Computed values

GGA-PBEsol gives an atomically thin sheet of FeIBr a calculated E_gap of 0.0 eV.

GGA-PBEsol predicts that the (1 0 0) face of rutile-type OsO₂ (film 6.7 angstroms in thickness) has an E_surf of 2.1 J/m².

r2SCAN meta-GGA gives Sn4S5Se3 in R3m a unit-cell parameter a of 7.498 Å and a unit-cell parameter c of 18.52 Å.

GGA-PBE predicts that the (1 0 0) face of ordered Zr₀.₅Ti₀.₅GeSi in C2 (film 6.6 angstroms in thickness) has a vacuum work function of 4.1 eV.

r2SCAN meta-GGA predicts that a substitutional oxygen impurity at the nitrogen site (site 2 of 3) in ordered Sc₀.₈Al₀.₂N in Immm (20% O-doped) has a unit-cell parameter a of 3.111 Å, a unit-cell edge length b of 4.406 Å, a unit-cell parameter c of 15.70 Å, a mean dopant-site bond length (CN = 6) of 2.258 Å and an atomic volume change ΔΩ/Ω0 of -0.443 %.

HSEsol gives the (110) surface of ZnSnSb2 in I-42d (4.4 Å film) a calculated minimum direct band gap of 1.325 eV. In experiments on bulk ZnSnSb2 (I-42d), the band gap is 0.4 eV.

GGA-PBE predicts that a neutral missing lead atom in galena (PbS) in Fm3̄m (Pb-rich limit, 32-atom supercell) has an E_form of 2.4 eV.

HSEsol gives the (0 0 1) face of B1 LiCl (film 10.1 angstroms in thickness) a calculated minimum direct band gap of 7.139 eV. When bulk LiCl (Fm-3m) is measured, the band gap is 9.4 eV.

GGA-PBE predicts that the (0 0 1) face of HfGa2-type TiAl₂ (film 12.0 angstroms in thickness) has a density of states N(E) averaged over approximately EF ± 0.2 eV of 0.489 states/eV per atom.

r2SCAN+D3(BJ) gives an atomically thin sheet of Bi₃SbS₂Te₄ in Cm (1 ML) a calculated minimum direct band gap of 1.434 eV.

r2SCAN meta-GGA gives ordered InGa₀.₅Al₀.₅BAs₃ in Cm a calculated E_gap of 0.4 eV.

GGA-PBEsol predicts that a neutral silicon-on-tin antisite in SnSi₅ in I4̄m2 (supercell of 30 atoms) has a calculated maximum bandgap in the neighbourhood of the Fermi energy of 0.329 eV and a calculated ε(lowest unoccupied) − ε(highest occupied) of 0.329 eV.

GGA-PBE gives MnSnCl₆ in R3 (remark: doubtful) a reciprocal of the direction-averaged inverse hole effective mass of 6.723 m_e.

GGA-PBEsol predicts that the (0001) face of TaGe₂ in P6₂22 (film 4.5 angstroms in thickness) has an average nearest-neighbor distance of 2.622 Å, a distance between the top and bottom atomic planes of the slab of 2.529 Å and a minimum atomic pair distance r_min of 2.622 Å.

GGA-PBEsol predicts that a (112̄0)-oriented slab of Zr (approx. thickness 8 Å, Nb instead of the outermost Zr) has a density of states N(E) averaged over approximately EF ± 0.2 eV of 1.400 states/eV per atom.

HSE06 hybrid DFT gives an atomically thin sheet of As₂S₃ in P2₁/c (1 ML) a calculated E_gap of 2.9 eV. Measurements on bulk As2S3 (monoclinic, P21/c) find a band gap of 2.5 eV.

LAK gives the (1 0 0) face of NaMgAs in P4/nmm (film 10.9 angstroms in thickness) a calculated E_gap of 1.3 eV.

AM05 gives Ge₃STe₂ in Cm an effective mass of electrons of 0.18 m_e.

HSE06@PBE predicts that an atomically thin sheet of ordered In₀.₅Ga₀.₅Se₀.₅Te₀.₅ in Cm (3-layer) (remark: doubtful) has an EA of 4.1 eV.

GGA-PBEsol predicts that a substitutional lead impurity at the sodium site (9-fold site) in ordered NaMnAs₀.₅Sb₀.₅ in P4mm (1-in-8 replacement) has a unit-cell parameter a of 4.166 Å, a unit-cell parameter c of 7.346 Å, a mean dopant-site bond length (CN = 9) of 3.131 Å and an atomic volume change ΔΩ/Ω0 of 1.619 %.

GGA-PBE predicts that the (10-10) surface of wurtzite CdTe in P63mc (8.1 Å film) has an EA of 4.0 eV. Measurements on CdTe (zinc blende, F-43m) find an electron affinity of 4.28 eV (300 K).

GGA-PBE gives the (0 0 1) face of MoGe in P2₁3 (film 4.9 angstroms in thickness) a density of states N(E) averaged over approximately EF ± 0.2 eV of 0.508 states/eV per atom.

GGA-PBE gives a neutral missing indium atom in ordered In₀.₂₅Ga₀.₅Al₀.₂₅As in R3m (supercell of 32 atoms) an average outward breathing displacement of the defect's nearest neighbours of -0.321 Å and a largest host-atom relaxation distance of 0.391 Å.

WC gives the (1 1 0) face of VCo₂Al in Fm3̄m (film 8.0 angstroms in thickness) a density of states N(E) averaged over approximately EF ± 0.2 eV of 0.827 states/eV per atom, a spin polarisation in the vicinity of the Fermi level of 20.23 % and a largest atomic spin magnetic moment of 0.380 μ_B.